## trigonal AgAlS2 (P3m1), Ag-site As, 1 in 9
HSE results
computed largest spacing between adjacent energy levels near the Fermi level: 1.201 eV
computed HOMO-LUMO gap: 0.864 eV
net μ_spin per cell: 2 μB
largest single-site spin moment (m_max): 0.578 μB
measured: undoped AgAlS2 (I-42d): band gap = 3.19 eV (single crystal, 300 K, thermoreflectance)

## orthorhombic TaWV2Se8 (Imm2), vanadium-site Sc, 1 in 4
r2SCAN+D3(BJ) results
DOS within ~0.4 eV of E_F: 0.476 states/eV per atom
spin polarisation near the Fermi level: 29.26 %
net μ_spin per cell: 2.452 μB
largest single-site spin moment (m_max): 0.975 μB

## monoclinic Ta4Nb2C5 (C2/m)
GGA-PBEsol results
remark: without LO-TO splitting
highest Γ-point phonon frequency: 705 cm⁻¹

## tetragonal PdPtGe (P4/nmm)
r²SCAN results
average volume per atom: 15.9 Å^3/atom

## tetragonal VIr2Co (P4/mmm), vanadium-site Ti, 1 in 8
r2SCAN+SOC results
DOS within ~0.4 eV of E_F: 0.609 states/eV per atom

## Zr3CoSi2 (Pnma), (100) surface, 10.5 Å film
HSE results
remark: doubtful: it includes the strain energy of another functional's geometry
surface energy: 1.90 J/m²

## Na2CdSiSe4 (I-42m)
AM05 results
harmonic average of the effective mass of holes over crystal directions: 0.883 m_e

## Sc3BiTe2, slab cut parallel to the (001) plane, about 12 Å thick (on the ordered crystal's own axes)
HSE results
computed electronic band gap: 0.00 eV

## tetragonal LaRhPF(101) surface (P4/nmm), 10.7 Å film
GGA-PBEsol results
electron work function: 3.92 eV

## lacunar spinel Mo4GaS8 (F-43m)
optB88-vdW results
DOS within ~0.4 eV of E_F: 0.536 states/eV per atom

## monoclinic Si4C3Ge (Pm), neutral vacant Si site (site 4 of 8), 32-atom cell, from the pure elements
PET-OMat-S (machine-learned potential) results
E_f: 0.83 eV

## y-Y2Si2O7, Y-site W, 1 in 8
GGA-PBEsol results
remark: doubtful: two programs disagree under PBEsol
largest single-site spin moment (m_max): 1.649 μB

## hexagonal PdPtAg7 (P-6)
GGA-PBEsol results
average volume per atom: 16.3 Å^3/atom

## tetragonal Cu8Sb(110) surface (I4/mmm), 11.0 Å film
GGA-PBEsol results
surface energy: 1.87 J/m²

## Pt8Pd (I4/mmm), (110) surface, 5.9 Å film
r2SCAN+SOC results
electron work function: 5.63 eV

## CaBi2O6 (P-31m), neutral O vacancy, 27-atom cell
DD-PBE0 results
computed largest spacing between adjacent energy levels near the Fermi level: 2.549 eV
computed HOMO-LUMO gap: 2.549 eV

## monoclinic Ni7Zn3(010) surface (C2/m), 5.4 Å film
GGA-PBEsol results
surface energy: 2.22 J/m²

## orthorhombic Ti7RhAl4C4 (Aem2), far pair
PET-OMat-S (machine-learned potential) results
binding energy E_b of the defect pair (negative for attraction): 0.098 eV

## trigonal Sc2Hf3N4 (P-3m1)
PET-MAD-S 1.6 (machine-learned potential) results
average volume per atom: 12.7 Å^3/atom

## trigonal EuCd2Sb2(10-11) surface (P-3m1), 10.7 Å film
GGA-PBEsol results
spin polarisation near the Fermi level: 95.34 %
largest single-site spin moment (m_max): 6.880 μB

## cubic TiNi4Au (F-43m), neutral Ni-on-Ti antisite defect, 24-atom cell, from the pure elements
r2SCAN+rVV10 results
E_f: 3.36 eV

## CuPt-ordered InGaSb2(11-20) surface (R3m), 8.9 Å film
PET-OMAD-S (machine-learned potential) results
surface energy: 0.43 J/m²

## Cr2Hf2C3 (R3m), neutral Hf vacancy (3-fold site), 28-atom cell, from the pure elements
GGA-PBEsol results
remark: doubtful
E_f: 5.17 eV

## HfZrCN (P3m1)
r²SCAN results
a-axis lattice constant: 3.270 angstrom
lattice constant c: 16.00 angstrom

## monoclinic Fe5O8(110) surface (C2/m), 4.8 Å film
GGA-PBEsol results
computed electronic band gap: 0.00 eV

## CdSiP2 (I-42d), Te substituting for P, 1 in 16
HSE results
computed largest spacing between adjacent energy levels near the Fermi level: 1.732 eV
computed HOMO-LUMO gap: 0.000 eV
measured: undoped CdSiP2 (chalcopyrite, I-42d): band gap = 2.2 eV (0 K)

## chalcopyrite MgSiAs2 (I-42d), As-site Sn, 1 in 32
HSE results
computed largest spacing between adjacent energy levels near the Fermi level: 0.925 eV
computed HOMO-LUMO gap: 0.925 eV
net μ_spin per cell: 1 μB
largest single-site spin moment (m_max): 0.202 μB
measured: undoped MgSiAs2 (I-42d): optical gap = 1.83 eV (at an unstated temperature)

## tetragonal Zr5C2N3(110) surface (I4/mmm), 4.6 Å film
r2SCAN+rVV10 results
electron work function: 2.65 eV

## monoclinic Ti5MnRh6 (P2/m)
PBEsol+DMFT results
max. long-lived d moment (PM state): 3.802 μB
largest equal-time local magnetic moment of any d shell: 3.921 μB

## orthorhombic NbPdSi(110) surface (Pnma), 4.9 Å film
GGA-PBEsol results
computed electronic band gap: 0.00 eV

## rhombohedral SnS2 (R-3m), Sn-site Zr (site 1 of 2), 1 in 12
r2SCAN+D3(BJ) results
a-axis lattice constant: 3.664 angstrom
mean distance between the dopant and its 6 nearest neighbours: 2.583 angstrom
relative change in volume per atom: 0.168 %

## monoclinic Ag3Al(001) surface (C2/c), 9.4 Å film
r²SCAN results
surface energy: 0.89 J/m²